DFT results

At the PBEsol level, orthorhombic Pd₃Cd₄ (Immm) shows a mean atomic volume of 17.1 Å^3/atom.

At the optB86b-vdW level, rhombohedral CdSc₄Ir₂ (R3̄m) (remark: doubtful: it includes the strain energy of another functional's geometry) shows a formation energy from the elements of -0.71 eV per atom.

At the HSE03 level, Ca3GeO (Imma) (+1% uniaxial strain along [100]) shows a computed direct band gap of 0.453 eV. Experiment gives Ca3GeO (Imma) an optical gap of 0.8 eV (from a Tauc plot for a direct gap, at room temperature, by diffuse reflectance, on a pressed powder).

According to PBEsol, orthorhombic KBa₂BiO₅ (Immm) (-1.5% (010) biaxial strain, out-of-plane dimension fixed) has an electron band mass of 0.75 m₀.

According to rev-vdW-DF2, monoclinic ReWS₂Se₂ (Pm) has a formation energy from the elements of -0.56 eV per atom.

At the rSCAN level, tetragonal Tl₂MnGeTe₄ (I4̄2m) shows a total magnetic moment per atom of 0.00 μB/atom.

At the optB86b-vdW level, orthorhombic Hf₂ZrTiN₄ (Pmmm) shows a computed bandgap of 0.00 eV.

At the PBEsol level, orthorhombic chromic oxide (Immm) (120° spin-spiral state) shows a total magnetic moment per atom of 0.00 μB/atom.

At the r2SCAN level, Ga2AlSbSe3 (Cm) shows a mean atomic volume of 27.1 Å^3/atom.

At the PBEsol level, rhombohedral Ti₃MoC₃N (R3m) shows a formation energy from the elements of -0.99 eV per atom.

At the r²SCAN+rVV10+SOC level, tetragonal UCoGa₅ (P4/mmm) shows a mean atomic volume of 16.6 Å^3/atom. Experiment gives it a volume of 17.24 Å³/atom (diffraction).

According to MACE-MPA-0 (machine-learned potential), Zr2CoPtCu2Sn2 (P-4m2) has a mean atomic volume of 16.8 Å^3/atom.

According to rev-vdW-DF2, monoclinic Re₃S₃SeTe₂ (Cm) has a density of states within about 0.2 eV of the Fermi energy of 0.273 states/eV per atom, a spin polarisation near the Fermi level of 12.78 % and a highest spin moment of any atom of 0.450 μB.

At the HSE06 level, trigonal Ge₂Ga₂S₅ (P3̄m1) ((0001) in-plane biaxial strain of -1.2%) shows a density of states within about 0.2 eV of the Fermi energy of 0.075 states/eV per atom.

According to evGW0@r²SCAN, cubic neon (Fm3̄m) (at a pressure of 4 GPa) has a computed direct band gap of 20.98 eV. Measurements on Ne (solid, Fm-3m) at ambient pressure find a band gap of 21.6 eV.

According to LDA (VWN), tetragonal W₅Rh (P4/mmm) has a density of states within about 0.2 eV of the Fermi energy of 1.056 states/eV per atom.

According to SevenNet-0 (machine-learned potential), monoclinic Mg₆Te₅Se (C2/m) has a formation energy from the elements of -0.88 eV per atom.

At the AM05 level, Cs2MgH4 (I4/mmm) shows a formation energy from the elements of -0.34 eV per atom.

According to PET-OMat-S (machine-learned potential), tetragonal RhPd (I4₁/amd) (+2% axial strain in the [001] direction) has a mean atomic volume of 14.7 Å^3/atom.

At the r²SCAN+D3(BJ) level, triclinic C₈H₆BrN₃O₂ (P1̄) shows a cell parameter a of 4.692 angstrom, a b-axis lattice constant of 9.503 angstrom, a unit-cell edge length c of 9.697 angstrom, a ρ of 1.989 g cm⁻³, an average nearest-neighbor distance of 1.215 angstrom and a shortest Br nearest-neighbour distance of 1.895 angstrom.

According to LDA, rock-salt yttrium mononitride (Fm3̄m) ((111) in-plane biaxial strain of -0.5%) has a total energy per atom referenced to zero strain of 0.850 meV per atom and an average in-plane normal stress (+ tensile, − compressive) of -1.971 GPa.

At the mBEEF level, rhombohedral PtAgF₆ (R3̄) shows a density of states within about 0.2 eV of the Fermi energy of 1.020 states/eV per atom.

According to r²SCAN+rVV10, tetragonal CrAl₃ (I4/mmm) has a density of states within about 0.4 eV of the Fermi energy of 0.297 states/eV per atom and a highest spin moment of any atom of 2.858 μB.

At the r²SCAN+rVV10 level, trigonal In₄Al₂N₅As (P3m1) (fixed In₄Ga₂N₅As cell) shows an average nearest-neighbor distance of 2.075 angstrom and a mean Al-site bond distance (CN = 4) of 1.971 angstrom.

At the r2SCAN level, La2NiLiSn4 (Amm2) shows a density of states within about 0.2 eV of the Fermi energy of 0.341 states/eV per atom.

At the PBEsol level, monoclinic YAgS₂ (C2/m) shows a lowest zone-center optical phonon frequency (negative if imaginary) of 56.71 cm-1, an orientationally averaged electronic relative permittivity εr,∞ of 7.327 and a mean long-wavelength refractive index of 2.707.

According to r2SCAN, hexagonal NiAuPd₃Ag (P6̄m2) has a total magnetic moment per atom of 0.20 μB/atom.

According to HSE06, BeCu2GeS4 (Ama2) has a computed bandgap of 1.69 eV.

According to HSE06, tetragonal LaBiTe (P4/nmm) (remark: doubtful: it includes the strain energy of another functional's geometry) has a formation energy from the elements of -1.42 eV per atom.

According to PET-OMat-S (machine-learned potential), orthorhombic Hf₂Pt₂GaBi (Pmm2) has a mean atomic volume of 21.4 Å^3/atom.

According to PBEsol, tetragonal LaBaO₂Br (I4mm) has a mean atomic volume of 23.2 Å^3/atom.

According to PET-MAD-S 1.6 (machine-learned potential), Sc2Cu2Al2InSn (Cmmm) has a formation energy from the elements of -0.33 eV per atom.